First-principles data

## Mg2ZrO4 in C2/m, (010) surface, 8.3 Å film
HSE results
calculated smallest direct gap: 3.384 eV

## Al3Fe2Ru in P4/mmm, no. 123
GGA-PBEsol results
energy of formation: -0.43 eV per atom

## VRb2F2Br4 in I4/mmm, no. 139, (101) facet, 11.6 Å film
PBEsol+SOC results
net moment: 0.11 μB per atom

## Li2HCl in R-3m, no. 166, (11-20) facet, 5.0 Å film
r2SCAN+D3(BJ) results
electron affinity: 1.34 eV

## FeC6N6H8O2 in C2/m, no. 12
HSE results
calculated gap between filled and empty levels: 3.226 eV
largest spin moment on one atom: 3.619 μB

## Zn2SiO4 in I-42d, no. 122, gold substitutional on silicon (Au_Si), 1 in 4
r²SCAN results
lattice constant a: 7.037 Å
lattice constant c: 6.706 Å
change in volume per atom: 4.358 %

## ZrSnBr6 in R-3, no. 148, sulfur substitutional on bromine (S_Br), 1 in 24
HSE results
calculated widest gap near the Fermi level: 1.472 eV
calculated gap between filled and empty levels: 0.000 eV

## AlGa4N2As3 in R3m, no. 160, (11-20) facet, 5.5 Å film
BEEF-vdW results
remark: doubtful: it includes the strain energy of another functional's geometry
surface energy: 0.33 J/m²

## Rh2CdO4 in Fd-3m, no. 227
HSE results
calculated widest gap near the Fermi level: 2.522 eV
calculated gap between filled and empty levels: 2.522 eV

## SnIn3Ag10Sb2 in Pm, no. 6, neutral vacant silver site (Va_Ag) (site 1 of 10), 32-atom cell
GGA-PBEsol results
density of states within about 0.4 eV of the Fermi level: 0.329 states/eV per atom

## Cu2Ru6Ti7Ta in Pmmm, no. 47, middle pair
PET-MAD-S 1.6 (machine-learned potential) results
interaction energy of the pair (negative for attraction): 0.004 eV

## IrCa4O6 in R-3c, no. 167
GGA-PBEsol results
largest spin moment on one atom: 0.478 μB
measured: ordered moment = 0.42 μB (for Ir, 4 K, neutron powder diffraction)